{"formula": "NaSO3F·H2O", "sg": "#9", "xc": "r2SCAN+rVV10", "net magnetization [μB per atom]": 0.00}
{"formula": "Co(OH)F", "sg": "#31", "xc": "DFT (r2SCAN)", "calculated minimum direct energy gap [eV]": 1.58}
{"formula": "PdPt2I6", "sg": "#58", "xc": "r2SCAN+rVV10", "net magnetization [μB per atom]": 0.00}
{"formula": "TiReB4", "sg": "P63mc", "xc": "DFT-PBE", "modulus of elasticity in shear [GPa]": 215.5, "Young's modulus E [GPa]": 513}
{"formula": "LaH3", "sg": "#225", "expt.": "optical gap 1.87 eV", "xc": "hybrid DFT (HSE06)", "calculated minimum direct energy gap [eV]": 0.43}
{"formula": "CsCl-type LuPd", "sg": "#221", "expt.": "volume 19.91 Å³/atom (diffraction)", "xc": "DFT (r2SCAN)", "average volume per atom [Å³/atom]": 19.9}
{"formula": "LaPd2In", "sg": "P63/mmc", "xc": "DFT (r2SCAN)", "formation enthalpy [eV per atom]": -0.85}
{"formula": "RbSnI3", "sg": "#63", "xc": "DFT (r2SCAN)", "mass per unit volume [g/cm³]": 4.48, "formation energy ΔE_cp relative to the most competing phases [meV/atom]": 8, "atomisation energy per atom [eV per atom]": 2.58}
{"formula": "LiSmO2", "sg": "#14", "xc": "DFT (r2SCAN)", "formation enthalpy [eV per atom]": -3.08}
{"formula": "(C3N3Cl3)(Cl2)3", "sg": "#146", "xc": "r2SCAN+D4", "average volume per atom [Å³/atom]": 25.5}
{"formula": "Ac2MnPdO6", "sg": "#12", "xc": "r2SCAN+U", "mass per unit volume [g/cm³]": 9.03, "formation energy ΔE_cp relative to the most competing phases [meV/atom]": 38}
{"formula": "SmCd2Ga2", "sg": "#139", "xc": "DFT (r2SCAN)", "remark": "4f moments left out", "net magnetization [μB per atom]": 0.00}
{"formula": "Be(H2PO2)2", "sg": "#92", "xc": "r2SCAN+rVV10", "net magnetization [μB per atom]": 0.00}
{"formula": "La2Ga2Br", "sg": "R-3m", "xc": "DFT-PBE", "average volume per atom [Å³/atom]": 26.7}
{"formula": "RbFe2OF5", "sg": "Imma", "xc": "r2SCAN+U", "net magnetization [μB per atom]": 0.00}
{"formula": "Ca7Fe2O10", "sg": "#166", "xc": "DFT (r2SCAN)", "formation enthalpy [eV per atom]": -2.81}
{"formula": "Zn2B2O5", "sg": "#15", "xc": "DFT (r2SCAN)", "calculated band-gap energy [eV]": 3.98}
{"formula": "TlBiCdTe3", "sg": "#186", "xc": "hybrid DFT (HSE06)", "calculated minimum direct energy gap [eV]": 1.15}
{"formula": "Li3SbO4", "sg": "#63", "xc": "DFT (r2SCAN)", "calculated band-gap energy [eV]": 2.92}
{"formula": "MnPdF6", "sg": "#148", "xc": "r2SCAN+U", "formation enthalpy [eV per atom]": -2.14}
{"formula": "Ba20Er9NbO36", "sg": "#147", "xc": "DFT (r2SCAN)", "remark": "4f moments left out", "net magnetization [μB per atom]": 0.00}
{"formula": "ZrVFe4Sn2", "sg": "#123", "xc": "DFT (LDA)", "remark": "the magnetic order is undecided", "largest site-resolved magnetic moment [μB]": 0.40, "magnetization [T]": 0.00, "absolute value of the spin polarization at E_F [%]": 0.0, "energy of the lowest non-ferromagnetic order relative to the ferromagnetic state [meV per magnetic atom]": -2}
{"formula": "Na2Te2O7", "sg": "Imma", "xc": "an optimally tuned hybrid (PBE-based, with a spin-orbit correction)", "calculated optimally tuned hybrid-functional separation between the lowest direct gap and the fundamental gap [eV]": 0.02}
{"formula": "YBC3", "sg": "#55", "xc": "DFT-PBE", "mass per unit volume [g/cm³]": 4.48, "formation energy ΔE_cp relative to the most competing phases [meV/atom]": 36, "atomisation energy per atom [eV per atom]": 7.08, "N(E_F) [per eV per atom]": 0.14}
{"formula": "ScMgIn", "sg": "P3m1", "case": "compare: mixture", "xc": "DFT-PBEsol", "V_PBEsol [Å³/atom]": 21.58, "formation energy calculated with the PBEsol functional [eV per atom]": -0.317}
{"formula": "K2MnTiS4", "sg": "#5", "xc": "DFT-PBE", "largest site-resolved magnetic moment [μB]": 3.79, "magnetization [T]": 0.00, "energy of the lowest non-ferromagnetic order relative to the ferromagnetic state [meV per magnetic atom]": -2}
{"formula": "Li2MnCl4", "sg": "#74", "xc": "r2SCAN+U", "formation enthalpy [eV per atom]": -1.88}
{"formula": "CuAlTe2", "sg": "#115", "xc": "r2SCAN+rVV10", "formation enthalpy [eV per atom]": -0.39}
{"formula": "cubic pyrochlore Ca2Nb2O7", "expt.": "Ca2Nb2O7 (P21): density 4.39 g/cm³", "xc": "DFT (r2SCAN)", "mass per unit volume [g/cm³]": 4.42, "formation energy ΔE_cp relative to the most competing phases [meV/atom]": 39, "atomisation energy per atom [eV per atom]": 6.52}
{"formula": "CuReO4", "sg": "#121", "xc": "DFT (r2SCAN)", "average volume per atom [Å³/atom]": 13.9}
{"formula": "Sr6Sb3Cl", "sg": "#167", "xc": "r2SCAN+rVV10", "formation enthalpy [eV per atom]": -1.41}
{"formula": "Cs2NiPdF8", "sg": "P4/mmm", "xc": "r2SCAN+U", "net magnetization [μB per atom]": 0.00}